DFT results

formula & space group & system & functional & remark & result & experimental value \\
\hline
zincblende AlN & - & +1% biaxial strain in the (111) plane & DFT-PBE & - & electron effective mass m* 0.38 m_0 & - \\
Se$_2$S & C2, No. 5 & -2% biaxial strain in the (001) plane & PET-OMAD-S+D3(BJ) (machine-learned potential) & doubtful: it relaxed to a cell whose proportions differ from the given one's by over 8% & V/N 21 Å^3/atom & - \\
CuIr & P-3m1, No. 164 & - & MACE-MPA-0 (machine-learned potential) & - & C$_{44}$ 66.50 GPa; Voigt-Reuss-Hill Poisson ratio ν$_{VRH}$ 0.324; isotropic aggregate V$_P$ 4.732 km s⁻¹; shear sound speed (polycrystalline) 2.415 km s⁻¹; elastic Debye temperature θ$_D$ 338.7 K & - \\
TiSSe & R3m, No. 160 & - & DFT-PBE & - & Fermi velocity averaged over the Fermi surface 1.941 10⁵ m/s & - \\
MgZn$_5$Se$_6$ & P3m1, No. 156 & - & SevenNet-0 (machine-learned potential) & - & enthalpy of formation -0.8 eV atom⁻¹ & - \\
In$_2$Ga$_2$PAs$_3$ & R3m, No. 160 & - & DFT (LDA) & - & enthalpy of formation -0.2 eV atom⁻¹ & - \\
Pb$_3$Si$_5$ & Amm2, No. 38 & - & MACE-MPA-0 (machine-learned potential) & without LO-TO splitting & ω$_{max}$(Γ) 403 cm-1 & - \\
Cu2CdSnO4 & P-3m1 & at 4 GPa & PET-OMat-S (machine-learned potential) & - & V/N 14 Å^3/atom & - \\
Tl$_2$Ga$_2$Se$_3$Te & P3m1, No. 156 & - & DFT-PBE & doubtful: it includes the strain energy of another functional's geometry & enthalpy of formation -0.3 eV atom⁻¹ & - \\
Hf3Co2Si3 & Cmcm & -1% biaxial strain in the (001) plane & PW91 & - & density of states within about 0.4 eV of the Fermi energy 0.711 states/eV per atom & - \\
Hf$_5$CN$_4$ & R-3m, No. 166 & -2.4% biaxial strain in the (0001) plane, other dimensions held & DFT (LDA) & - & density of states within about 0.2 eV of the Fermi energy 0.272 states/eV per atom & - \\
As2Sb2SeTe5 & Pm & - & TPSS & - & electron effective mass m* 0.55 m_0 & - \\
MgAg$_2$In & Fm-3m, No. 225 & - & DFT-PBEsol & - & V/N 18 Å^3/atom & - \\
HgSi$_4$ & Fmmm, No. 69 & - & DFT-PBEsol & - & calculated VBM–CBM gap 0.0 eV & - \\
CuAlO$_2$ & P4/mmm, No. 123 & - & PBE+D3(BJ) & - & V/N 10 Å^3/atom & CuAlO2 (R-3m): volume 10.04 Å³/atom (diffraction) \\
ordered NbAs$_{0.5}$P$_{0.5}$ & Imm2, No. 44 & +1.6% biaxial strain in the (001) plane, other dimensions held & vdW-DF-C09 & doubtful & density of states within about 0.2 eV of the Fermi energy 0.188 states/eV per atom; Fermi velocity averaged over the Fermi surface 3.029 10⁵ m/s & - \\
Li4AsH & I41/a & - & DFT (LDA) & - & electron effective mass m* 0.30 m_0 & - \\
SnO & - & 2D sheet & DFT (LDA) & - & calculated VBM–CBM gap 2.4 eV & - \\
HfZrTiN$_3$ & P3m1, No. 156 & -1.5% biaxial strain in the (0001) plane & WC & - & density of states within about 0.2 eV of the Fermi energy 0.325 states/eV per atom & - \\
YAlN$_2$ & I4$_1$/amd, No. 141 & on the lattice of YScN2 & DFT-r2SCAN & without LO-TO splitting & ω$_{max}$(Γ) 494 cm-1 & - \\
GaAl2PAs2 & P3m1 & +2.25% biaxial strain in the (0001) plane & DFT-PBE & - & calculated lowest direct band-gap energy E$_{dir}$ 0.718 eV & - \\
Ga$_4$Al$_3$As$_7$ & Cm, No. 8 & Cm order with 52% unlike pairs & MACE-MPA-0 (machine-learned potential) & - & enthalpy of formation -0.4 eV atom⁻¹ & - \\
IrMnSb & F-43m, No. 216 & on the lattice of NiMnSb & DFT-PBEsol & - & density of states within about 0.2 eV of the Fermi energy 0.337 states/eV per atom; Fermi velocity averaged over the Fermi surface 4.984 10⁵ m/s; spin polarisation near the Fermi level 99.71 %; G$_H$ 44.94 GPa; E$_{Hill}$ 127.7 GPa; C$_{11}$ 319.6 GPa & - \\
MnFeNi$_6$ & P4/mmm, No. 123 & +3% uniaxial strain along [001] & DFT (LDA) & doubtful & density of states within about 0.2 eV of the Fermi energy 0.921 states/eV per atom & - \\
TaW3Si8 & C2/m & - & DFT-PBE & - & V/N 14 Å^3/atom & - \\
D022 TiAl3 & I4/mmm & -0.8% uniaxial strain along [110] & PET-OMat-S (machine-learned potential) & - & elastic strain energy 0.744 meV/atom; longitudinal stress in uniaxial tension (+) or compression (−) -1.908 GPa & - \\
Si2CGe & P3m1 & -1% biaxial strain in the (0001) plane & DFT (LDA) & - & density of states within about 0.4 eV of the Fermi energy 0.220 states/eV per atom & - \\
FeNiB$_2$ & Amm2, No. 38 & -1% uniaxial strain along [010] & vdW-DF-C09 & - & density of states within about 0.2 eV of the Fermi energy 0.467 states/eV per atom; Fermi velocity averaged over the Fermi surface 2.833 10⁵ m/s; spin polarisation near the Fermi level 4.50 %; largest local spin magnetic moment μ$_{spin}$ 0.783 μB & - \\
GeTi & Pm-3m, No. 221 & - & DFT-PBE & doubtful: the cell is unstable against strain in DFT & C$_{11}$ -37.66 GPa; C$_{12}$ 187.2 GPa; C$_{44}$ -125.3 GPa & - \\
rocksalt InP & - & - & DFT-r2SCAN & - & ρ 5.833 g/cm3; ⟨d$_{NN}$⟩ 2.748 Å; lattice parameter along the a axis 5.496 Å; mean bond length between the P site and its 6 nearest neighbours 2.748 Å & InP (zincblende, F-43m): density 4810 kg/m³, or 4.81 g/cm³ (298 K) \\
ScNbFe$_4$ & P-6m2, No. 187 & - & PET-OMat-S (machine-learned potential) & - & K$_0$ 117 GPa & - \\
RuNi6Al & P4/mmm & -0.8% uniaxial strain along [110] & DFT-PBE & - & lattice parameter along the a axis 5.054 Å; c 3.619 Å; ρ 8.628 g/cm3; ⟨d$_{NN}$⟩ 2.526 Å; shortest bond length from Ni to its first coordination sphere 2.525 Å; first-shell Ni bond distance (max.) 2.554 Å & - \\